Computed values

anhydrous calcium sulfate (CaSO4) (space group Cmce) / r²SCAN / density 3.02 g/cm³ / energy above competing phases 10 meV/atom / cohesive energy 5.12 eV/atom [measured: CaSO4 (Cmcm): cohesive energy 2887.8 kJ/mol (298.15 K, enthalpy of atomisation at 298 K); CaSO4 (anhydrite, Cmcm): density 2.9 g/cm³ (specific gravity)]
NaCrCl3 (space group C2221) / r2SCAN+U+rVV10 / formation energy -1.59 eV/atom
Cs5GdO4 (space group P42/n) / PBE / largest atomic moment 6.73 μB / magnetisation 0.22 T / lead of parallel spins over the best other order 0.0 meV per magnetic atom
Li2ReO3 (space group R-3c) / r²SCAN / largest atomic moment 1.29 μB / magnetisation 0.00 T / lead of parallel spins over the best other order -292 meV per magnetic atom
SrB2O3F2 (space group P21/c) / r²SCAN / magnetic moment 0.00 μB/atom
Ni2Hg15O3 (space group C2/m) / r²SCAN / formation energy -0.23 eV/atom
CrB-type strontium monosilicide / r²SCAN / volume 27.6 Å³/atom [measured: volume 27.64 Å³/atom (diffraction)]
LiAuF2 (space group R-3m) / HSE06 / calculated least direct gap 3.54 eV
Heusler Ni2MnSn / PBE / largest atomic moment 3.55 μB / magnetisation 0.86 T / size of the spin polarisation at Fermi level 25 % / lead of parallel spins over the best other order 61 meV per magnetic atom [measured: saturation magnetisation 0.754 T (full Heusler, approximate value)]
ZrMoP4 (space group Cm) / r²SCAN / density 5.25 g/cm³ / energy above competing phases 127 meV/atom / cohesive energy 4.84 eV/atom / states at Fermi level 0.03 per eV per atom
CsAuICl2 (space group I4/mmm) / r²SCAN / formation energy -1.09 eV/atom
SrCrF4 (space group I4/mcm) / r²SCAN / density 4.07 g/cm³ / energy above competing phases 14 meV/atom / cohesive energy 4.97 eV/atom [measured: SrCrF4 (I-4c2): density 4.07 g/cm³ (X-ray density, X-ray diffraction)]